When TiPt2CoSi4 (Pm) (-1.5% uniaxial strain along [010]) is calculated with PBE, the longest Co bond length in the first coordination shell is 2.448 Å and the average transverse strain is 0.533 %.
When trigonal rubidium hexafluorohafnate (P-3m1) is calculated with SCAN, the m_e* is 0.57 m₀.
We ran PBE0 on 2H-Si0.5Ge0.5 (+2.4% (11-20) biaxial strain) and found that its computed min. direct gap is 1.640 eV.
We ran PET-MAD-S 1.6 (machine-learned potential) on tetragonal SrAgSeCl (P4/nmm) and found that its bulk elastic modulus is 42 GPa.
When AlSb (F-43m) is calculated with PBEsol, the heat of formation is -0.1 eV per atom. As measured, it has a formation enthalpy of -50.4 kJ/mol, or -0.261 eV/atom (zincblende, 298.15 K).
We ran revPBE on a 2D slab of AuGaSeTe (remark: doubtful) and found that its work function Φ is 4.5 eV.
We ran PET-OMAD-S (machine-learned potential) on layered perovskite Sr2MoO4 (I4/mmm) (-3% (001) biaxial strain) and found that its average volume per atom is 13 A^3/atom.
We ran MS2 on Li3Hg (Fm-3m) and found that its average volume per atom is 17 A^3/atom. Experiment gives it a volume of 17.65 Å³/atom (diffraction).